DFT results

Crystal	Space group	Case	Theory	Remark	Result	experiment
PdSe2	Pa-3	(001) surface, 6.2 Å film	DFT-r2SCAN	doubtful: the gap is so narrow that the bands may be crossed or inverted	computed VBM–CBM gap 0.06 eV	bulk PdSe2 (layered pentagonal, Pbca): band gap 0.5 eV (optical transmission and reflection)
Sc4SSe3Te2	-	Br incorporated on the Te sublattice in a sheet, 1 in 4	DFT-PBEsol	doubtful	vacuum work function 5.25 eV	-
WN (tungsten nitride)	P63mc, No. 186	C incorporated on the N sublattice, 1 in 18	DFT-r2SCAN	doubtful: it includes the strain energy of another functional's geometry	substitution energy 1.48 eV	-
MgZnSe2 (magnesium zinc selenide)	R-3m, No. 166	(10-10)-oriented surface, 6.6 Å film	r2SCAN+rVV10	-	electron affinity (EA) 4.46 eV	-
WMoS2Se2	Cm, No. 8	two-dimensional crystal, 1 layer	PBE+D3(BJ)	-	average distance from each atom to its closest neighbor 2.445 Å; height difference Δz between the highest and lowest atoms 3.397 Å; lattice parameter a 3.224 Å; b-axis length 5.570 Å	-
NbVO5 (niobium vanadium oxide)	Cc, No. 9	N incorporated on the O sublattice (site 3 of 5), 3.33% N	PBE+U	-	total spin moment m_s of the cell 1 Bohr magnetons; maximum atom-resolved spin moment 0.655 Bohr magnetons	-
MgHfN2 (magnesium hafnium nitride)	I-42d, No. 122	(110)-oriented surface, 5.1 Å film	HSE06@PBE	-	E_vac − E_VBM 4.61 eV	-
Rh-Pb compound RhPb2	I4/mcm, No. 140	(101)-oriented surface, 11.0 Å film	r2SCAN+rVV10	-	computed VBM–CBM gap 0.00 eV	bulk RhPb2 (C16, I4/mcm): band gap 0 eV (a metal, no gap)
Ge3SSeTe	Cm	(010) surface, 4.0 Å film	DFT-PBE	-	electron affinity (EA) 4.09 eV	-
InGaSSe	-	Pb incorporated on the In sublattice in a sheet, 1 in 9	PBE+D3	doubtful	vacuum work function 5.01 eV	-
TaNbP2	Imm2	-	DFT-PBE	-	mean atomic volume 15.9 Å³ per atom	-
AgBiBa6N2	P-6m2	-	WC	-	E_f -0.77 eV per atom	-
Cd2PCl	R3m	(11-20) surface, 8.6 Å film	WC	-	electron affinity (EA) 4.36 eV	-
Ca3SiN	Pm-3m, No. 221	-	PET-OMat-S (machine-learned potential)	-	K_0 55 GPa	-
H5As3O10	P-1, No. 2	two-dimensional crystal, 1 layer	r2SCAN+D4	-	reciprocal of the direction-averaged inverse hole effective mass 3.934 m_e	-
GeCu2O4	I-42m, No. 121	-	DFT-PBE	-	mean atomic volume 12.4 Å³ per atom	-
Zr2Ti2Si3Ge	P1, No. 1	Sb incorporated on the Si sublattice (site 2 of 3), 1 in 12	DFT-PBEsol	-	lattice parameter a 3.711 Å; b-axis length 5.192 Å; unit-cell edge length c 7.315 Å; ⟨d_NN⟩ (dopant site, 9-fold coordination) 2.799 Å; volume change per atom 1.935 %	-
Ba3SrS6 (barium strontium sulfide)	Imm2, No. 44	-	PBEsol+D3(BJ)	doubtful: the cell and its end members may not have kept one structure	formation energy referenced to the I41md phases of Ba2S3 and Sr2S3 2.630 meV per atom	-
Ti3Se4	P63/m	neutral Se vacancy (6-fold site), 28-atom cell	DFT-PBEsol	-	average outward movement of the atoms coordinating the defect site 0.018 Å; largest displacement magnitude among host-lattice atoms 0.071 Å	-
Ba-Al compound BaAl4	I4/mmm, No. 139	(100)-oriented surface, 11.4 Å film	DFT-PBE	doubtful	near-Fermi-level density of states (DOS, window half-width ≈ 0.2 eV) 0.443 states/eV per atom	-
TaMoS4 (tantalum molybdenum sulfide)	P-6m2, No. 187	As incorporated on the S sublattice (next to 3 Ta), 6.25% As	PBE+D3(BJ)	-	near-Fermi-level density of states (DOS, window half-width ≈ 0.4 eV) 0.369 states/eV per atom	-
Si2SnGe	Cm, No. 8	-	DFT-PBEsol	-	mean atomic volume 23.9 Å³ per atom	-
TiCoNi2Si2 (titanium cobalt nickel silicide)	Pmc21, No. 26	neutral vacancy on the Co sublattice, 24-atom cell	DFT (LDA)	-	average outward movement of the atoms coordinating the defect site -0.002 Å; largest displacement magnitude among host-lattice atoms 0.107 Å	-
TaMoGe2Si2	-	(100)-oriented film, about 8 Å thick (on the ordered crystal's own axes)	WC	-	computed VBM–CBM gap 0.00 eV	-
Ga2Al2GeO8	C2/m, No. 12	-	MACE-MPA-0 (machine-learned potential)	-	E_f -2.42 eV per atom	-
Ge5C3	Cm	-	PET-OMat-S (machine-learned potential)	-	min. optical phonon freq. at Γ (imag. as negative) 79.40 cm-1	-
MgSnSSe	R3m, No. 160	(11-20)-oriented surface, 7.8 Å film	DFT (LDA)	-	electron affinity (EA) 3.68 eV	-
Ti3NbAl2C2 (titanium niobium aluminum carbide)	P3m1, No. 156	S incorporated on the C sublattice (next to 3 Nb and 3 Ti), 1 in 8	AM05	-	near-Fermi-level density of states (DOS, window half-width ≈ 0.4 eV) 0.407 states/eV per atom	-
BeZn3O4	I-42m	neutral Zn vacancy (site 1 of 2), 32-atom cell, from the pure elements	SevenNet-0 (machine-learned potential)	-	defect formation enthalpy ΔH_f 4.90 eV	-
GeSSe	P3m1, No. 156	neutral vacancy on the S sublattice (site 2 of 2), 24-atom cell	DFT (LDA)	-	total spin moment m_s of the cell 0.000 Bohr magnetons; maximum atom-resolved spin moment 0.000 Bohr magnetons	-
TiCrCN	R3m, No. 160	(11-20)-oriented surface, 5.9 Å film	DFT-PBEsol	not the ground state	magnetic moment 0.00 Bohr magnetons per atom	-
Na2ClF	P4/mmm, No. 123	-	DFT-PBE	-	lattice parameter a 3.765 Å; unit-cell edge length c 5.281 Å; density ρ 2.228 g cm⁻³; average distance from each atom to its closest neighbor 2.640 Å; minimum distance between any two atoms 2.640 Å	-